Compound	Symmetry	Case	Theory	Remark	Result	experiment
ordered Sn0.5Ge0.25Si0.25	P21/m	(010) slab, 8.6 Å film, hydrogen-capped	vdW-DF2	-	ionization potential 5.0 eV	-
Sr2RuTlO6	C2/m	-	r²SCAN	not the ground state	maximum site-projected spin moment 1.790 μ_B	-
Cd7S5Se2	I-4m2	neutral Se_i defect, 28-atom cell	GAM	-	calculated widest band gap in the vicinity of the Fermi level 0.836 eV; calculated occupied-unoccupied gap 0.836 eV	-
ordered Cu3In0.5Ga0.5	P-6m2	neutral V_Cu defect (site 2 of 2), 24-atom cell, from the pure elements	MACE-MPA-0 (machine-learned potential)	-	ΔE_f 0.5 eV	-
CoNi2Sb	P4/mmm	Si substituting for Sb, 1 in 8	r2SCAN+SOC	-	substitution energy -1.1 eV	-
NbRu5Al4	P4/mmm	-	PET-OMAD-S (machine-learned potential)	-	K_0 210 GPa	-
LiZrRhSn	F-43m	Co_Rh defect, 1 in 8	AM05	doubtful: it includes the strain energy of another functional's geometry	substitution energy 1.0 eV	-
Sc6As3PS2	C2/m	-	SG4	-	DOS within ~0.4 eV of E_F 0.305 states/eV per atom	-
Zn2SiF8	C2/m	O_F defect (2-fold site), 1 in 24	r²SCAN	-	total spin magnetic moment of the cell 1 μ_B; maximum site-projected spin moment 0.501 μ_B	-
In2CoNiSb2	-	(11-20) thin film, about 9 Å thick ({110} on the underlying cubic axes), with Au for the outermost Co	GGA-PBEsol	-	avg. NN distance r_NN 2.610 angstrom; thickness between the outermost atoms 7.154 angstrom; nearest-neighbour separation between a substitutional atom and the host film 2.779 angstrom	-
ordered Cd0.25Hg0.75Se0.25S0.75	R3m	-	AM05	doubtful: it includes the strain energy of another functional's geometry	ΔE_mix vs. P-43m CdHg3Se4 and P-43m CdHg3S4 4.207 meV/atom	-
ordered CdSe0.5Te0.5	P4/nmm	(100) slab, 6.2 Å film	vdW-DF3-opt2	-	workfunction 5.1 eV	-
TiSn2Pt2Se10	-	neutral Se vacancy (next to 1 Pt and 2 Sn) in a sheet, 30-atom cell	HSE	-	workfunction 5.2 eV	-
PdTa2Te6	C2/m	neutral V_Te defect (site 1 of 3), 27-atom cell, from the pure elements	HSE	doubtful: it includes the strain energy of another functional's geometry	ΔE_f 2.7 eV	-
indium nitride	F-43m	As_In defect, 1 in 16	optPBE-vdW	-	calculated occupied-unoccupied gap 0.000 eV	-
fergusonite yttrium niobate	C2/c	P_O defect (3-fold site), 1 in 16	r²SCAN	doubtful	calculated widest band gap in the vicinity of the Fermi level 0.939 eV	undoped YNbO4 (monoclinic fergusonite, C2/c): band gap = 4.55 eV (powder, UV-vis diffuse reflectance)